* monoclinic LiYO2: HSE calculated bandgap energy 5.79 eV
* Zn2PoO3Cl2 (space group P21/m): r2SCAN+rVV10 average volume per atom 16.9 Å³/atom
* BaCaPd (space group #107): GGA-PBEsol theoretical density 4.96 g/cm^3, Fermi-level density of states 0.31 per eV per atom
* LaAcF6 (space group #225): r²SCAN net magnetic moment μ 0.00 μB/atom
* Ti2B2N (space group #166): GGA-PBEsol ω_ln 39.5 meV, intrinsic London penetration depth 43 nm, coherence length ξ of the defect-free superconductor 72 nm, superconducting gap variation over the Fermi surface 50 %, twice the first moment of the Eliashberg function α²F(ω) 1400 meV²
* Mg3Ir2H6 (space group #164): r²SCAN calculated E_g (direct) 2.23 eV
* ScB2C2 (space group #60): r²SCAN calculated bandgap energy 0.00 eV
* FeCoAl2 (space group #123): r²SCAN net magnetic moment μ 0.00 μB/atom
* As2O3Te2Cl8 (space group #147): r2SCAN+rVV10 formation energy -0.94 eV/atom
* ScTa3O6 (space group #182): r²SCAN electronic dielectric constant 8.58, frequency of the lowest-lying optical mode 64 cm^-1, highest zone-centre phonon wavenumber with the longitudinal-optical (LO) correction 698 cm^-1, greatest of the three principal refractive indices 3.21, largest principal Born effective charge of Sc 7.31 e
* PbNiF8 (space group #148): r2SCAN+rVV10 theoretical density 6.10 g/cm^3, energy relative to competing phases 49 meV per atom, cohesive energy (E_coh) 3.32 eV/atom
* Li4FeSb2 (space group #28): r²SCAN net magnetic moment μ 0.00 μB/atom
* NaNbNF3 (space group Cmc21): r2SCAN+rVV10 net magnetic moment μ 0.00 μB/atom
* AuSCl (space group #14): r2SCAN, of the electrons alone Δn 0.861, index of refraction (n) 2.668
* Ni4Be3Zn (space group #229): a learned potential, which relaxed it where DFT didn't volume V from ML-potential-only geometry optimization 9.67 Å³/atom, MLIP formation energy of the MLIP-relaxed structure -0.324 eV/atom, ML-potential energy above competing phases at the potential's own optimised structure 95 meV per atom
* AuF (space group #194): r²SCAN net magnetic moment μ 0.00 μB/atom
* LiZnVO4 (space group Cmcm): r2SCAN, of the electrons alone, at long wavelengths index of refraction (n) 1.926, Δn 0.248
* La7Lu (space group Fm-3m): DFT-LDA theoretical density 7.58 g/cm^3, Fermi-level density of states 1.43 per eV per atom
* CuInSn2P4 (space group #82): r²SCAN theoretical density 4.79 g/cm^3, energy relative to competing phases -7 meV per atom, cohesive energy (E_coh) 3.48 eV/atom
* K2PdPt (space group #51): optB86b-vdW (remark: the magnetic order is undecided) net magnetic moment μ 0.04 μB/atom
* YGaI (space group #164): r2SCAN+rVV10 net magnetic moment μ 0.00 μB/atom
* Ir2BeSi (space group #225): r2SCAN with the coupling to phonons Sommerfeld constant γ from r2SCAN 2.98 mJ/(mol K²)
* CsPb2Cl4F (space group I4/mcm): r2SCAN+rVV10 net magnetic moment μ 0.00 μB/atom
* LaSi2 (space group #191): GGA-PBEsol average volume per atom 20.9 Å³/atom
* SrYHg2 (space group Fm-3m): GGA-PBE theoretical density 8.39 g/cm^3, energy relative to competing phases 59 meV per atom, cohesive energy (E_coh) 2.01 eV/atom, Fermi-level density of states 0.76 per eV per atom
* Cd2GeS4 (space group #121): GGA-PBEsol average volume per atom 24.5 Å³/atom
* Zr2N2Se (space group #194): r²SCAN highest hole effective mass in any crystal direction 0.61 m0, energy separation to the next band at the valence band maximum 0.22 eV, closest approach in energy of the next band to the lowest conduction band in the vicinity of the CBM 0.39 eV, closest approach in energy of the top valence band to the next lower band around the VBM 0.14 eV
* BiScN2 (space group #166): r2SCAN+rVV10 theoretical density 8.44 g/cm^3, energy relative to competing phases 506 meV per atom, cohesive energy (E_coh) 4.72 eV/atom
* Al2TeS2 (space group #36): r2SCAN+rVV10 formation energy -0.97 eV/atom
* GaSnO(BO3) (space group Pmc21): HSE calculated E_g (direct) 3.83 eV
* MgAsS3 (space group C2/m): r²SCAN calculated bandgap energy 2.49 eV
* orthorhombic InS (space group #58): HSE calculated E_g (direct) 2.24 eV [measured: smallest direct gap 2.58 eV (orthorhombic, single crystal, 10 K, optical absorption)]